{"formula": "monoclinic Sn4AgAu2Cu", "sg": "P2/m, no. 10", "xc": "SevenNet-l3i5 (machine-learned potential)", "arithmetic mean of the Voigt and Reuss shear moduli [GPa]": 16.02, "polycrystalline Young's modulus (Hill) [GPa]": 44.53, "Poisson's ratio (Voigt–Reuss–Hill average)": 0.390, "aggregate compressional wave velocity VP [km s⁻¹]": 3.054, "shear sound speed (polycrystalline) [km s⁻¹]": 1.298, "θD from elastic constants [K]": 154.2}
{"formula": "hexagonal HgKAs", "sg": "P63mc, no. 186", "xc": "GGA-PBEsol", "ρ_calc [g cm⁻³]": 5.321, "average nearest-neighbor distance ⟨dNN⟩ [Å]": 2.856, "a-axis lattice constant [Å]": 4.535, "c-axis lattice parameter [Å]": 11.03, "average distance from the Hg site to its 3 nearest neighbors [Å]": 2.632}
{"formula": "alpha-lead(II) oxide", "sg": "P4/nmm, no. 129", "xc": "SevenNet-l3i5 (machine-learned potential)", "remark": "doubtful: it includes the strain energy of another functional's geometry", "formation enthalpy [eV per atom]": -1.12, "experiment": "formation enthalpy = -219 kJ/mol, or -1.13 eV/atom (litharge, 298 K)"}
{"formula": "rhombohedral MoSeTe", "sg": "R3m, no. 160", "case": "biaxial ε∥ = +2%, (0001) plane", "xc": "PBE+D3(BJ)", "(0001) out-of-plane strain [%]": -1.364}
{"formula": "WO2", "case": "sheet", "xc": "PBE+U", "E_vac − E_CBM [eV]": 4.97}
{"formula": "monoclinic Cu3NiPt2", "sg": "Cm, no. 8", "case": "(001) biaxial strain, ε∥ = -3%, ε⊥ = 0", "xc": "SevenNet-0 (machine-learned potential)", "strain-induced change in total energy [meV atom⁻¹]": 38.22, "⟨σ∥⟩ (tension positive) [GPa]": -17.26}
{"formula": "HfZr2WC4", "sg": "Cm", "case": "+0.5% uniaxial strain along [001]", "xc": "GGA-PBEsol", "cell volume per atom [A^3/atom]": 11.8}
{"formula": "monoclinic Ni3PdGe2Si2", "sg": "Pm, no. 6", "xc": "GGA-PBE", "a-axis lattice constant [Å]": 5.409, "lattice constant b [Å]": 3.436, "c-axis lattice parameter [Å]": 5.910, "ρ_calc [g cm⁻³]": 7.314, "average nearest-neighbor distance ⟨dNN⟩ [Å]": 2.349, "lattice angle β of the conventional cell [degrees]": 90.29}
{"formula": "monoclinic titanium orthosilicate", "sg": "C2, no. 5", "xc": "GGA-PBE", "remark": "doubtful", "hole eff. mass (directional harmonic avg.) [m₀]": 1.714}
{"formula": "monoclinic SnHfZn2N4", "sg": "Pc, no. 7", "xc": "GGA-PBE", "calculated minimum direct band gap [eV]": 1.210}
{"formula": "rhombohedral ZnHgS2", "sg": "R3m, no. 160", "case": "biaxial ε∥ = +3%, (0001) plane", "xc": "GGA-PBE", "remark": "without LO-TO splitting", "top zone-centre optical mode [1/cm]": 298}
{"formula": "rhombohedral MoVN2", "sg": "R-3m, no. 166", "xc": "GGA-PBEsol", "cell volume per atom [A^3/atom]": 9.2}
{"formula": "tetragonal SnCdO2", "sg": "P4mm, no. 99", "xc": "GGA-PBE", "cell volume per atom [A^3/atom]": 18.7}
{"formula": "LuYO3", "sg": "P3m1", "case": "on the lattice of LaYO3", "xc": "GGA-PBEsol", "remark": "without LO-TO splitting", "top zone-centre optical mode [1/cm]": 470}
{"formula": "In2Ga2As3Sb", "sg": "P3m1", "xc": "GGA-PBEsol", "a-axis lattice constant [Å]": 4.215, "c-axis lattice parameter [Å]": 14.01, "ρ_calc [g cm⁻³]": 5.512, "average nearest-neighbor distance ⟨dNN⟩ [Å]": 2.566}
{"formula": "hexagonal Ti3SeS2", "sg": "P-6m2, no. 187", "case": "[0001] axis strained uniaxially by +1%", "xc": "GGA-PBEsol", "strain-induced change in total energy [meV atom⁻¹]": 0.926, "uniaxial stress (tension positive) [GPa]": 2.570}
{"formula": "orthorhombic GeSiO4", "sg": "Cmmm, no. 65", "case": "at the lattice parameters of SnSiO4", "xc": "revPBE", "calculated band-gap energy [eV]": 1.24}
{"formula": "rhombohedral CrFeLuO4", "sg": "R3m, no. 160", "case": "[0001] axis strained uniaxially by +3.6%", "xc": "GGA-PBE", "a-axis lattice constant [Å]": 3.405, "c-axis lattice parameter [Å]": 26.08, "ρ_calc [g cm⁻³]": 6.598, "average nearest-neighbor distance ⟨dNN⟩ [Å]": 2.030, "minimum first-shell coordination distance d_min of O [Å]": 1.969, "longest O–X distance (X = first-shell neighbor) [Å]": 2.079}
{"formula": "WO3", "sg": "P4/nmm", "xc": "GGA-PBE", "ΔE relative to P-421m [meV atom⁻¹]": 3.99}
{"formula": "FeSi-type ruthenium monosilicide", "case": "biaxial ε∥ = +2.4%, (001) plane", "xc": "GGA-PBEsol", "ρ_calc [g cm⁻³]": 8.114, "average nearest-neighbor distance ⟨dNN⟩ [Å]": 2.387, "minimum first-shell coordination distance d_min of Ru [Å]": 2.387, "longest Ru–X distance (X = first-shell neighbor) [Å]": 2.914, "(001) out-of-plane strain [%]": -2.318, "experiment": "unstrained RuSi (cubic, T^4, P213): density = 8.3 g/cm³"}
{"formula": "rhombohedral GaBAsBi", "sg": "R3m, no. 160", "xc": "DFT-LDA", "cell volume per atom [A^3/atom]": 20.4}
{"formula": "hcp hafnium", "xc": "RPBE", "DOS near EF (about ±0.2 eV) [states/eV per atom]": 0.754, "average Fermi velocity [10⁵ m/s]": 4.119}
{"formula": "orthorhombic hafnium monosilicide", "sg": "Cmcm, no. 63", "xc": "GGA-PBEsol", "cell volume per atom [A^3/atom]": 19.5, "experiment": "HfSi (Pnma): volume = 16.97 Å³/atom (diffraction)"}
{"formula": "rhombohedral GaInPAs", "sg": "R3m, no. 160", "case": "biaxial ε∥ = -1.2%, (0001) plane", "xc": "DFT-LDA", "lowest zone-center optical phonon frequency (negative if imaginary) [1/cm]": 52.58}
{"formula": "orthorhombic indium(I) iodide", "sg": "Cmcm, no. 63", "case": "[010] axis strained uniaxially by +1.6%", "xc": "r²SCAN", "cell volume per atom [A^3/atom]": 38.3, "experiment": "unstrained InI (Cmcm): volume = 37.20 Å³/atom (diffraction)"}
{"formula": "4H-silicon carbide", "case": "biaxial ε∥ = +4.5%, (0001) plane", "xc": "Tersoff (force field)", "cell volume per atom [A^3/atom]": 11.2, "experiment": "unstrained SiC (24-layer polytype, R3m): volume = 10.37 Å³/atom (diffraction)"}
{"formula": "rhombohedral SnPbO2", "sg": "R3m, no. 160", "case": "biaxial ε∥ = +1.5%, (0001) plane", "xc": "r²SCAN", "calculated band-gap energy [eV]": 1.54}
{"formula": "trigonal SnTiS4", "sg": "P-3m1, no. 164", "case": "at 3 gigapascals", "xc": "HSEsol", "remark": "doubtful: the step to a band edge, which was taken from another method's bands, may not hold here", "calculated band-gap energy [eV]": 0.60}
{"formula": "orthorhombic Zr2LaNaO6", "sg": "Pmma, no. 51", "case": "biaxial ε∥ = +2.4%, (010) plane", "xc": "GGA-PBE", "remark": "doubtful", "hole eff. mass (directional harmonic avg.) [m₀]": 3.648}
{"formula": "monoclinic Ti3ZrO8", "sg": "C2/m, no. 12", "case": "at 6 gigapascals", "xc": "GGA-PBE", "hole eff. mass (directional harmonic avg.) [m₀]": 2.340}
{"formula": "rhombohedral MoLiN2", "sg": "R3m, no. 160", "case": "biaxial ε∥ = +1%, (10-10) plane", "xc": "GGA-PBE", "cell volume per atom [A^3/atom]": 9.9}
{"formula": "w-BN", "sg": "P63mc", "case": "-2% biaxial strain in the (11-20) plane", "xc": "PET-OMat-S (machine-learned potential)", "strain-induced change in total energy [meV atom⁻¹]": 15.45, "⟨σ∥⟩ (tension positive) [GPa]": -21.60}